DFT results

Task: estimate the OFR2 result for the (100) facet of hafnium molybdenum silicide Hf2MoSi2 (P4/mbm) (13.2 Å thick film).
Answer: D(E) averaged from about 0.2 eV below to about 0.2 eV above E_F 0.648 states/eV per atom

Task: estimate the r²SCAN result for a neutral vacancy on the P sublattice (VP) (site 5 of 5) in Ga5AlNP5 (Pm) (24-atom simulation cell, with respect to the elemental phases).
Answer: formation energy 3.48 eV

Q: What does GGA-PBEsol give for a neutral vacancy on the Ti sublattice (VTi) in intermetallic Ti2Ir2In (P4/mbm) (30-atom simulation cell, with respect to the elemental phases)?
A: The formation energy is 3.81 eV.

Q: What does r²SCAN give for a neutral vacancy on the Br sublattice (VBr) in Cs2SnBr4I2 (I4/mmm) (cell size N_atoms = 36)?
A: The average nearest-neighbor outward relaxation at the defect site is 0.193 angstrom and the largest displacement of a host atom is 0.193 angstrom.

Q: What does r²SCAN give for Cd replacing Ag (CdAg) in AgNO3 (P2_12_12) (1/8 substitution)?
A: The substitution energy E_sub is -0.19 eV.

Task: estimate the GGA-PBEsol result for a neutral Ni vacancy in CoPtNiSi6 (P3m1) (36-atom cell, from the pure elements).
Answer: formation energy 2.83 eV

Q: What does LDA give for Pt replacing Ga (PtGa) in 2H beta-GaSe (1/16 substitution) (remark: doubtful: the moment doesn't fit the electron count, so bands are partly filled on this k-mesh)?
A: The total spin moment per cell is 0.557 Bohr magnetons and the maximum atom-resolved spin moment is 0.242 Bohr magnetons.

Q: What does r2SCAN+D3(BJ)-ATM give for the (100) surface of LaAg2Al2 (P4/nmm) (6.6 Å film)?
A: The D(E) averaged from about 0.2 eV below to about 0.2 eV above E_F is 0.779 states/eV per atom.

Q: What does MS0 give for Ir substituting for In (6-fold site) in In3Se4 (R-3m) (1 in 12) (remark: doubtful: it includes the strain energy of another functional's geometry)?
A: The substitution energy E_sub is 1.27 eV.

Q: What does rev-vdW-DF2 give for the lead cadmium iodide Pb2CdI6 (P-31m)?
A: The bulk modulus is 13 GPa.

Q: What does GGA-PBEsol give for intermetallic Fe3Co2Ni (P4mm)?
A: The D(E) averaged from about 0.2 eV below to about 0.2 eV above E_F is 1.309 states/eV per atom, the spin polarization ratio near the Fermi energy is -19.46 %, the modulus of rigidity (Hill average) is 52.55 GPa, the VRH Young's modulus is 142.5 GPa, the stiffness matrix element C11 is 337.8 GPa and the stiffness matrix element C12 is 66.63 GPa.

Q: What does HSE give for the (010) facet of calcium niobium bismuth oxide CaNbBi2O8 (Cmmm) (7.1 Å thick film)?
A: The theoretical electronic band gap is 0.00 eV.

Task: estimate the GGA-PBEsol result for a neutral vacancy on the Ca sublattice (VCa) in calcium ruthenium oxide CaRuO4 (I4_1) (24-atom simulation cell, with respect to the elemental phases).
Answer: formation energy 6.80 eV

Task: estimate the HSE result for Sb replacing S (SbS) (site 1 of 4) in Hg3Zn3S4Se2 (Pmm2) (1/8 substitution) (remark: doubtful).
Answer: total spin moment per cell 1 Bohr magnetons

Task: estimate the GGA-PBEsol result for Si substituting for B (site 5 of 5) in SrCaH2B5O10Cl (P1) (1 in 10).
Answer: substitution energy E_sub 2.87 eV

Q: What does HSE give for the (010) surface of Au2Ag6Sb (Immm) (17.4 Å film)?
A: The D(E) averaged from about 0.2 eV below to about 0.2 eV above E_F is 0.266 states/eV per atom.

Task: estimate the PET-OMAD-S (machine-learned potential) result for a neutral S-on-Sn antisite (SSn) (site 1 of 3) in lead tin mercury sulfide Pb2Sn3HgS6 (P1) (36-atom simulation cell, with respect to the elemental phases).
Answer: formation energy 1.18 eV

Task: estimate the MGGAC result for C15 YbIr2.
Answer: D(E) averaged from about 0.4 eV below to about 0.4 eV above E_F 0.741 states/eV per atom

Task: estimate the TM result for a neutral vacancy on the Te sublattice (VTe) (site 2 of 7) in cadmium zinc telluride Cd2Zn5Te7 (R3m) (42-atom simulation cell, with respect to the elemental phases) (remark: doubtful: it includes the strain energy of another functional's geometry).
Answer: formation energy 3.16 eV

Q: What does HSE give for the (001) facet of PbVO3Cl (Pnma) (7.1 Å thick film)?
A: The theoretical direct band gap is 3.788 eV.
Measurements on bulk PbVO3Cl (Pnma) find a band gap of 2.25 eV (powder, diffuse reflectance).

Task: estimate the r²SCAN result for a (0001) film of intermetallic Mn3Co (thickness ≈ 8 Å, Ni substituted for the outermost Co).
Answer: electron work function 5.13 eV

Task: estimate the LDA result for Ga substituting for Sn in CdSnO3 (Pnma) (1 in 8) (remark: doubtful).
Answer: total spin moment per cell 0.000 Bohr magnetons and maximum atom-resolved spin moment 0.000 Bohr magnetons

Task: estimate the GGA-PBEsol result for intermetallic CrFeCo2 (I-4m2) (remark: doubtful).
Answer: stiffness matrix element C12 173.8 GPa, stiffness matrix element C13 140.8 GPa, stiffness matrix element C33 289.3 GPa, stiffness matrix element C44 186.6 GPa, maximum atom-resolved spin moment 1.832 Bohr magnetons and Poisson's ratio from the Hill-averaged bulk and shear moduli 0.228

Q: What does GGA-PBEsol give for the (10-10) facet of intermetallic LaRhGa (P-62m) (12.3 Å thick film)?
A: The D(E) averaged from about 0.2 eV below to about 0.2 eV above E_F is 0.773 states/eV per atom.